DFT results

ordered InGa0.5Al0.5S3 (R3, no. 146); SevenNet-0 (machine-learned potential) (remark: without LO-TO splitting); highest optical phonon frequency at Γ 336 cm^-1
alpha-Bi2Se3, +3% (0001) biaxial strain, out-of-plane dimension fixed; LDA (remark: without LO-TO splitting); highest optical phonon frequency at Γ 168 cm^-1 [observed: unstrained Bi2Se3 (R-3m): highest zone-centre phonon 173 cm⁻¹ (Raman)]
MnP-type PdGe; PET-OMat-S (machine-learned potential) (remark: without LO-TO splitting); highest optical phonon frequency at Γ 226 cm^-1
Zr3NbN4 (Cmmm); PBEsol (remark: without LO-TO splitting); highest optical phonon frequency at Γ 541 cm^-1
In6PAs5 (Cm, no. 8); MACE-MPA-0 (machine-learned potential) (remark: without LO-TO splitting); highest optical phonon frequency at Γ 295 cm^-1
rutile (TiO2); PBEsol (remark: without LO-TO splitting); highest optical phonon frequency at Γ 794 cm^-1 [observed: highest zone-centre phonon 826 cm⁻¹ (rutile, single crystal, B2g mode)]
RhCoAl2 (P4/mmm, no. 123); MACE-MPA-0 (machine-learned potential) (remark: without LO-TO splitting); highest optical phonon frequency at Γ 349 cm^-1
Lu2Si2O7 (C2/m); r2SCAN (remark: without LO-TO splitting); highest optical phonon frequency at Γ 1108 cm^-1
PNbS4 (I-4, no. 82), +2% (001) biaxial strain, out-of-plane dimension fixed; PBE (remark: without LO-TO splitting); highest optical phonon frequency at Γ 406 cm^-1
wurtzite BeTe (P6_3mc, no. 186), -2.4% biaxial strain parallel to (0001); PBE (remark: without LO-TO splitting); highest optical phonon frequency at Γ 508 cm^-1 [observed: BeTe (F-43m): highest zone-centre phonon 461 cm⁻¹ (film, Raman scattering)]
PbSi3C4 (Amm2, no. 38); PBEsol (remark: without LO-TO splitting); highest optical phonon frequency at Γ 854 cm^-1
HfSnO4 (Cmmm, no. 65), uniaxial strain ε = +1% along [001]; PBE (remark: without LO-TO splitting); highest optical phonon frequency at Γ 736 cm^-1
NaMgAs (P4/nmm), -1.5% uniaxial strain along [100], other dimensions held; r2SCAN (remark: without LO-TO splitting); highest optical phonon frequency at Γ 320 cm^-1
Hf3Nb3CN5 (P3m1, no. 156); PET-OMat-S (machine-learned potential) (remark: without LO-TO splitting); highest optical phonon frequency at Γ 617 cm^-1
stishovite (SiO2) (P4_2/mnm, no. 136), shear strain of +3.6% between the [100] and [001] directions; LDA (remark: without LO-TO splitting); highest optical phonon frequency at Γ 945 cm^-1 [observed: unstrained SiO2 (rutile (stishovite), P42/mnm): highest zone-centre phonon 967 cm⁻¹ (Raman scattering)]
Ni2AuIn3 (Cmmm, no. 65); PET-OMat-S (machine-learned potential) (remark: without LO-TO splitting); highest optical phonon frequency at Γ 211 cm^-1
CsCl-type CoGa, uniaxial strain ε = -1.2% along [110]; PET-OMAD-S (machine-learned potential) (remark: without LO-TO splitting); highest optical phonon frequency at Γ 242 cm^-1
Na6NBi (P-6m2, no. 187); PET-MAD-S 1.6 (machine-learned potential) (remark: without LO-TO splitting); highest optical phonon frequency at Γ 281 cm^-1
AlScO3 (Pm-3m, no. 221); MACE-MPA-0 (machine-learned potential) (remark: without LO-TO splitting); highest optical phonon frequency at Γ 845 cm^-1
Cd4Zn2SeS5 (P3m1, no. 156); PBEsol (remark: without LO-TO splitting); highest optical phonon frequency at Γ 328 cm^-1
C (Fd-3m), -1% uniaxial strain along [001]; vdW-DF-cx (remark: without LO-TO splitting); highest optical phonon frequency at Γ 1324 cm^-1 [observed: unstrained C (diamond, Fd-3m): highest zone-centre phonon 1332 cm⁻¹ (single crystal, T2g, Raman)]
NbW (Pm-3m, no. 221); PET-OMat-S (machine-learned potential) (remark: without LO-TO splitting); highest optical phonon frequency at Γ 229 cm^-1
TaMoPt2 (Pmm2, no. 25); MACE-MPA-0 (machine-learned potential) (remark: without LO-TO splitting); highest optical phonon frequency at Γ 169 cm^-1
NiO (P4_2/mmc, no. 131), uniaxial strain ε = -1% along [100]; rigid-ion Morse (force field) (remark: without LO-TO splitting); highest optical phonon frequency at Γ 786 cm^-1 [observed: unstrained NiO (R-3m): highest zone-centre phonon 398.6 cm⁻¹ (295 K, infrared reflectivity)]